formula, symmetry, system, measured, theory, remark, result
Cu3SrO4, No. 65, "uniaxially strained by -1.5% along [010], zero transverse strain", -, PBEsol+U, doubtful, net magnetic moment 0.12 μB per atom
InYLiCa, No. 216, -, -, HSE06, -, lowest optical phonon at the zone centre (negative if imaginary) 113.6 cm⁻¹
V2W2SSe7, No. 156, -, -, LDA, -, density of states within about 0.4 eV of the Fermi level 0.331 states/eV per atom; spin polarisation near the Fermi level -14.04 %; largest spin moment on one atom 0.803 μB
NiRhCaSi2, No. 119, -, -, PBEsol, -, elastic constant C33 198.9 GPa; elastic constant C44 79.11 GPa; Poisson's ratio (Hill average) 0.284; longitudinal speed of sound in a polycrystal 6.147 km/s; transverse speed of sound in a polycrystal 3.374 km/s; elastic Debye temperature 448.5 K
Nb3HfCN3, No. 38, -, -, r2SCAN, -, lattice constant a 3.157 Å; lattice constant b 6.308 Å; lattice constant c 8.980 Å; density 9.495 g/cm³; mean distance to the nearest neighbour 2.190 Å
TiTa4NbC6, P3m1, -, -, PBEsol, -, volume 10.8 Å³ per atom
GaInZrY, No. 99, -, -, PBEsol, -, "elastic constant C33 124.9 GPa; elastic constant C44 68.17 GPa; Drude plasma energy (mean over directions) 4.196 eV; Drude plasma energy (in the basal plane) 4.623 eV; Drude plasma energy (along c) 3.174 eV; resistivity times mean free path, ρλ (mean over directions) 12.49 10⁻¹⁶ Ω m²"
V3NbTi2N6, No. 146, -, -, r2SCAN+SOC, -, formation energy -1.32 eV per atom
IrRuSc2, No. 123, -, -, r2SCAN+SOC, doubtful, density of states within about 0.2 eV of the Fermi level 0.432 states/eV per atom; mean Fermi velocity 6.336 10⁵ m/s
Hg2SeTe, No. 122, -, -, SCAN+rVV10, -, volume 31.2 Å³ per atom
HfS2 (hafnium(IV) sulfide), No. 12, -, "HfS2 (P-3m1): band gap = 2.06 eV (20 K, transmittance and thermoreflectance)", evGW0@PBEsol, -, calculated band gap 2.01 eV
SbSO, No. 139, +1% uniaxial deformation along [110], -, PBEsol, -, "density of states within about 0.2 eV of the Fermi level 0.108 states/eV per atom; energy relative to the unstrained cell 1.077 meV/atom; uniaxial stress, positive in tension 1.906 GPa"
InGaNAs, No. 31, -, -, rev-vdW-DF2, -, calculated band gap 0.00 eV
Ni2CuFe3Ge2, No. 69, -, -, HSE06, doubtful, volume 12.4 Å³ per atom
HfCrAs2, No. 164, -, -, AM05, -, calculated band gap 0.00 eV
TiAg2BeS4, No. 121, -, -, DD-r2SCANH+SOC, -, calculated band gap 2.09 eV
BiTlF6, R-3, +2.4% biaxial strain in the (10-10) plane, -, PBEsol, -, volume 20.1 Å³ per atom
CdCaSi, No. 129, -, -, PET-OMat-S (machine-learned potential), -, highest zone-centre vibration of the computed cell 249.0 cm⁻¹
CuPtY2, No. 123, -, -, PBEsol, -, elastic Debye temperature 255.5 K
In2Bi2S5O, No. 1, -, -, rev-vdW-DF2, doubtful: it includes the strain energy of another functional's geometry, formation energy -0.66 eV per atom
Au3La3SbAs2H3, No. 146, -, -, PET-MAD-S 1.6 (machine-learned potential), -, volume 19.5 Å³ per atom
ZnNiSrGe2, No. 107, -, -, HSE06, -, volume 19.2 Å³ per atom
RbNbO3 (rubidium niobate), No. 160, -, RbNbO3 (P-1): volume = 17.27 Å³/atom (diffraction), PET-MAD-S 1.6 (machine-learned potential), -, volume 13.8 Å³ per atom
Ta2VCo2Ru, C2/m, -, -, HSE06, -, volume 13.6 Å³ per atom